Calculated properties

tetragonal intermetallic Yb5Cu2Cd [No. 140], neutral missing cadmium atom (V_Cd), 32 atoms per supercell | r²SCAN (remark: doubtful: the average over energy may be far from the value at the Fermi level itself, and can even change the other way) | D(E) averaged from about 0.4 eV below to about 0.4 eV above EF 6.642 states/eV per atom
tetragonal ordered GaP0.5As0.25Sb0.25 [No. 115], neutral arsenic-on-gallium antisite (As_Ga) (next to 2 P and 2 Sb), pure-element reservoirs, 32-atom supercell | SevenNet-l3i5+D3(BJ) (machine-learned potential) | E_f 1.34 eV
cubic intermetallic FeIr3 [No. 221], cadmium-for-iron substitution (Cd_Fe), 1-in-8 replacement | r²SCAN | D(E) averaged from about 0.4 eV below to about 0.4 eV above EF 0.924 states/eV per atom | spin polarization P close to the Fermi level 19.85 % | highest spin magnetic moment among all atomic sites 3.266 μB
FePd9Ag2 [P4/mmm] | optPBE-vdW | D(E) averaged from about 0.4 eV below to about 0.4 eV above EF 0.990 states/eV per atom | spin polarization P close to the Fermi level -21.07 % | highest spin magnetic moment among all atomic sites 3.235 μB
tetragonal intermetallic Sr4Mg3Al [No. 123], (110)-oriented surface, film 11.4 angstroms in thickness | SevenNet-0 (machine-learned potential) | surface energy γ 0.19 J/m2
high-temperature hexagonal BaAl2O4, bromine-for-oxygen substitution (Br_O) (5-fold site), with 12.5% bromine | PBEsol | calculated maximum gap around the Fermi energy 2.222 eV | calculated energy gap between occupied and unoccupied states 0.454 eV [observed: BaAl2O4 (P63): optical gap 6.5 eV (roughly, at 10 K, by ultraviolet excitation spectroscopy, on a powder)]
monoclinic intermetallic Pd2NiAg3Sn2 [No. 6], lithium-for-palladium substitution (Li_Pd) (site 2 of 2), 1-in-8 replacement | r²SCAN | a-axis lattice constant 4.965 Å | unit cell dimension b 4.592 Å | cell length c 5.865 Å | average bond length at the dopant site (12 nearest neighbors) 2.897 Å | ΔV_atom/V_atom 0.324 %
monoclinic zirconium tin antimonide (Zr5SnSb2) [No. 15], neutral hydrogen interstitial (H_i), pure-element reservoirs, 32-atom supercell | r2SCAN+SOC (remark: doubtful: it includes the strain energy of another functional's geometry) | E_f -0.07 eV
monoclinic Cs2In2As2O [No. 12] | PBEsol | conduction-band effective mass 0.16 m0
WMo5N3 [P3m1], neutral W vacancy, 36-atom cell | HISS | D(E) averaged from about 0.4 eV below to about 0.4 eV above EF 0.384 states/eV per atom
trigonal thallium cadmium chromium chloride (TlCdCrCl6) [No. 149], (11-20)-oriented surface, film 13.0 angstroms in thickness | r2SCAN+rVV10 | total magnetic moment per atom 0.33 μB per atom
tetragonal Mo3Ge2Si4 [No. 139] | r²SCAN | a-axis lattice constant 3.241 Å | cell length c 23.83 Å | mass per unit volume 7.234 g/cm3 | mean nearest-neighbour (NN) spacing 2.600 Å | shortest interatomic contact 2.559 Å